First-principles data

| crystal | space group | system | method | remark | result | measured |
|---|---|---|---|---|---|---|
| Mg2SiGeO6 | P1, No. 1 | - | DFT-r2SCAN | - | unit-cell edge length a 2.888 Å; unit cell dimension b 5.839 Å; c 6.636 Å; crystal density 3.812 g/cm^3; average nearest-neighbour interatomic distance 1.769 Å; shortest bond length from Mg to its first coordination sphere 1.822 Å | - |
| SnPbGe2 | Cc | - | DFT-PBEsol | - | E_f 0.17 eV atom⁻¹ | - |
| C7H7N5O2S | P-1, No. 2 | at 6 GPa | r2SCAN+D3(BJ) | - | unit-cell edge length a 6.331 Å; unit cell dimension b 6.769 Å; c 9.374 Å; crystal density 2.034 g/cm^3; average nearest-neighbour interatomic distance 1.164 Å; shortest bond length from H to its first coordination sphere 1.007 Å | C7H7N5O2S (P-1): a = 7.04, b = 7.171, c = 10.367 Å (single crystal, 296 K, single-crystal X-ray diffraction, on the paper's own axes) |
| Zr4FeNiSb2 | Pm, No. 6 | - | MACE-MPA-0 (machine-learned potential) | - | V/N 19.7 Å³ per atom | - |
| V5Tl | Cmmm, No. 65 | - | DFT (LDA) | - | DOS near E_F (about ±0.2 eV) 0.728 states/eV per atom | - |
| Mn5Te4 | I4/m, No. 87 | - | DFT-PBEsol | - | net magnetization 1.00 μ_B/atom | - |
| GaSCl | R3m, No. 160 | on the lattice of AlSCl | r2SCAN+D3(BJ) | - | bulk modulus B_0 32 GPa | - |
| Pd6Au5In | P2/m, No. 10 | - | MACE-MPA-0 (machine-learned potential) | - | polycrystalline shear modulus in the Voigt-Reuss-Hill approximation 36.34 GPa; modulus of elasticity (Hill average) 100.2 GPa; Poisson's ratio (Voigt–Reuss–Hill average) 0.379; longitudinal sound velocity v_l (polycrystalline) 3.612 km s⁻¹; polycrystalline transverse sound velocity 1.597 km s⁻¹; θ_D from elastic constants 209.2 K | - |
| Mn3CdGe2 | P6/mmm | - | PBEsol+DMFT | - | maximum dynamically screened moment of a d shell in the paramagnetic state 2.428 μB; maximum short-time (τ = 0) d-shell moment 2.861 μB | - |
| okayamalite (Ca2B2SiO7) | - | +2% uniaxial strain along [100] | evGW@r2SCAN | - | computed lowest direct band-gap energy E_dir 9.380 eV | - |
| NiAu2 | I4/mmm, No. 139 | - | SCAN | - | V/N 14.8 Å³ per atom | - |
| B6As5Sb | Cm, No. 8 | - | DFT-PBEsol | - | E_f 0.08 eV atom⁻¹ | - |
| PuRh3 | Pm-3m | +3% biaxial strain in the (110) plane, other dimensions held | MS-B86bl | - | DOS near E_F (about ±0.2 eV) 4.692 states/eV per atom; average electron speed at the Fermi level 0.927 10⁵ m/s; E_strained − E_unstrained 43.36 meV per atom; average in-plane normal stress (+ tensile, − compressive) 13.39 GPa | - |
| LiZn2ScO4 | Aem2, No. 39 | - | DFT-PBEsol | - | m_e* 0.48 m_e | - |
| SbScSeTe2 | R3m | - | r2SCAN+D3(BJ) | - | crystal density 5.785 g/cm^3; average nearest-neighbour interatomic distance 2.873 Å; unit-cell edge length a 4.092 Å; c 29.74 Å; average Sc-site bond length (6 nearest neighbors) 2.843 Å | - |
| Y3Ir | Cmcm, No. 63 | - | DFT-HSE06 | - | computed bandgap energy 0.00 eV | Y3Ir (Pnma): band gap 0 eV (metallic, no gap) |
| cubic ZnO2 | - | - | HSE06+BSE | - | lowest direct exciton binding energy 1.100 eV; E_opt (first bright exciton) 3.496 eV; real part of the complex refractive index at 589 nm with excitonic effects 1.912 | - |
| Cu6Si2O7 | C2/m | - | MACE-MPA-0 (machine-learned potential) | - | E_f -1.31 eV atom⁻¹ | - |
| Rb2MgZn2S4 | C2/m, No. 12 | - | DFT-HSE06 | - | computed lowest direct band-gap energy E_dir 3.878 eV | - |
| Ir2CuZn5 | I4/mmm, No. 139 | - | DFT (LDA) | - | DOS near E_F (about ±0.2 eV) 0.391 states/eV per atom | - |
| Sr2CoCuP2 | P-6m2 | - | DFT (LDA) | doubtful: it includes the strain energy of another functional's geometry | E_f -0.79 eV atom⁻¹ | - |
| LuCuSSe | C2/m | - | DFT-HSE06 | - | computed bandgap energy 2.07 eV | - |
| Rb2Pb2AsP | R3m | on the lattice of Cs2Pb2AsP | evGW0@r2SCAN | - | computed lowest direct band-gap energy E_dir 0.647 eV | - |
| Ba2IrAu | R3m, No. 160 | -1.2% biaxial strain in the (0001) plane | DFT-r2SCAN | - | average electron speed at the Fermi level 2.356 10⁵ m/s; E_strained − E_unstrained 3.811 meV per atom; average in-plane normal stress (+ tensile, − compressive) -1.203 GPa | - |
| V3Au | Pm-3m, No. 221 | - | LAK | - | computed bandgap energy 0.00 eV | V3Au (A15, Pm-3n): band gap 0 eV (a metal, no gap) |
| CsKP3 | Fmmm, No. 69 | - | DFT-PBEsol | - | E_f -0.45 eV atom⁻¹ | - |
| In2HfZrF10 | Cm, No. 8 | - | DFT-PBEsol | doubtful | m_e* 2.86 m_e | - |
| Sn2Ge5Se7 | R-3m, No. 166 | -1.5% biaxial strain in the (0001) plane | DFT-r2SCAN | - | unit-cell edge length a 3.984 Å; c 70.74 Å; crystal density 5.910 g/cm^3; average nearest-neighbour interatomic distance 2.839 Å; shortest bond length from Ge to its first coordination sphere 2.803 Å; longest Ge bond length in the first coordination shell 2.811 Å | - |
| Ba2SrNb3O9 | Cmmm, No. 65 | - | SCAN | - | computed bandgap energy 0.00 eV | - |
| CoPtCu5 | R3m, No. 160 | +2.4% biaxial strain in the (0001) plane | EAM (force field) | - | E_strained − E_unstrained 10.09 meV per atom; average in-plane normal stress (+ tensile, − compressive) 5.172 GPa | - |
| Hf4Zr2InBi2 | Amm2 | - | DFT-r2SCAN | - | DOS near E_F (about ±0.2 eV) 0.360 states/eV per atom | - |
| Na2AlGaSSe3 | P1, No. 1 | on the lattice of Cu2AlGaSSe3 | HSE06+BSE | - | real part of the complex refractive index at 589 nm with excitonic effects 2.635 | - |